Calculated properties

[rev-vdW-DF2] InCrHf₂ (P4/mmm), ε = +2.4% along [100], all other strain components zero: calculated bandgap = 0.00 eV
[GGA-PBEsol] LiAgAl2Te4 (I-4): elastic Debye temperature θ_D = 190.8 K
[GGA-PBEsol] LaPd4Cu (Cmmm): formation enthalpy = -0.55 eV atom⁻¹
[r2SCAN meta-GGA] ordered BeCd₀.₅Zn₀.₅Se₂ (P3m1): ε(0) = 8.8
[HSE06 hybrid DFT] CuNb (P4/mmm): average DOS within approximately ±0.2 eV of the Fermi level = 0.738 states/eV per atom, ⟨v_F⟩ = 5.397 10⁵ m/s
[GGA-PBEsol] tetragonal LaVO4 (I41/amd), +1% uniaxial strain along [001]: frequency of the lowest Γ-point optical mode (negative values denote imaginary frequencies) = 82.14 cm⁻¹, average lattice thermal conductivity at 300 K = 7.186 W/m·K, lattice contribution to the thermal conductivity normal to the c axis at 300 K = 6.528 W/m·K, c-axis lattice thermal conductivity at 300 K = 8.503 W/m·K, mean phonon thermal conductivity κ_ph at 300 K, excluding phonon-isotope scattering = 7.192 W/m·K
[GW (G0W0 from r²SCAN)] AlTlZnSe₃Te (P1), under biaxial strain of -1.5% in the (001) plane, other dimensions fixed: calculated bandgap = 1.47 eV
[HSE12s] Zn₂MgO₃ (I4̄m2), -0.75% isotropic strain within the (110) plane: calculated bandgap = 3.57 eV; vs lab value: Zn2MgO3 (alloy, P63mc): band gap = 3.99 eV (film, optical transmission)